{"formula": "W2SnCdO8", "sg": "P2", "xc": "GGA-PBE", "hole mass (harmonic mean over directions) [m_e]": 0.790}
{"formula": "Mo2WZrN4", "sg": "P2/m", "case": "+3% [010] uniaxial strain", "xc": "GGA-PBEsol", "volume [Å³ per atom]": 10.5}
{"formula": "Ge2SiN4", "sg": "Imma", "xc": "GGA-PBEsol", "remark": "doubtful", "hole mass (harmonic mean over directions) [m_e]": 0.921}
{"formula": "AlGa3N4", "sg": "Pm", "case": "-2.25% biaxial strain parallel to (001)", "lab value": "AlGa3N4 (alloy, P63mc): band gap 3.95 eV (film, 106 nm, 300 K, spectroscopic ellipsometry)", "xc": "GW (G0W0 from PBE)", "calculated band gap [eV]": 3.89}
{"formula": "CeOTe", "sg": "P3m1", "xc": "HSE", "largest spin moment on one atom [μB]": 0.302}
{"formula": "cubic caesium lead fluoride", "sg": "Pm-3m", "xc": "WC", "lowest optical phonon at the zone centre (negative if imaginary) [cm⁻¹]": -61.15}
{"formula": "SnGe13", "sg": "Cm", "case": "-3% biaxial strain parallel to (010)", "xc": "DFT-LDA", "energy relative to the unstrained cell [meV/atom]": 21.67, "mean in-plane stress, positive in tension [GPa]": -5.125}
{"formula": "BiZrBaNaO6", "sg": "I-4m2", "xc": "MACE-MPA-0+D3(BJ) (machine-learned potential)", "volume [Å³ per atom]": 14.8}
{"formula": "4H-carborundum", "lab value": "SiC (3C, F-43m): smallest direct gap 6.0 eV (298 K)", "xc": "GW (G0W0 from PBE)", "calculated smallest direct gap [eV]": 4.288}
{"formula": "Co2CsF7", "sg": "Cmmm", "xc": "PBE+U", "volume [Å³ per atom]": 17.3}
{"formula": "wurtzite cadmium(II) telluride", "lab value": "CdTe (F-43m): Debye temperature 158 K; CdTe (zincblende, F-43m): Poisson's ratio 0.41, longitudinal speed of sound 3.35 km/s, transverse speed of sound 1.7 km/s (300 K)", "xc": "r²SCAN", "elastic constant C33 [GPa]": 70.75, "elastic constant C44 [GPa]": 11.40, "Poisson's ratio (Hill average)": 0.346, "longitudinal speed of sound in a polycrystal [km/s]": 3.220, "transverse speed of sound in a polycrystal [km/s]": 1.561, "elastic Debye temperature [K]": 159.1}
{"formula": "YAlInN3", "sg": "P3m1", "xc": "GGA-PBEsol", "lowest optical phonon at the zone centre (negative if imaginary) [cm⁻¹]": 105.5}
{"formula": "InYN2", "sg": "P4/nmm", "xc": "PET-OMAD-S (machine-learned potential)", "shear modulus (Hill average) [GPa]": 102.8, "Young's modulus (Hill average) [GPa]": 253.9, "elastic constant C11 [GPa]": 280.8, "elastic constant C12 [GPa]": 67.84, "elastic constant C13 [GPa]": 110.4, "elastic constant C33 [GPa]": 310.0}
{"formula": "Pd5CoFe2", "sg": "P4/mmm", "xc": "GGA-PBEsol", "density of states within about 0.2 eV of the Fermi level [states/eV per atom]": 0.712, "spin polarisation near the Fermi level [%]": -55.90, "largest spin moment on one atom [μB]": 3.107}
{"formula": "MoSnSe4", "sg": "P2/m", "xc": "DFT-LDA", "density of states within about 0.2 eV of the Fermi level [states/eV per atom]": 0.553}
{"formula": "rocksalt mercury(II) sulfide", "sg": "Fm-3m", "case": "initial symmetry R3m", "xc": "PET-OMAD-S (machine-learned potential)", "remark": "doubtful: it includes the strain energy of another functional's geometry", "energy relative to the Cmcm structure [meV/atom]": -90.24}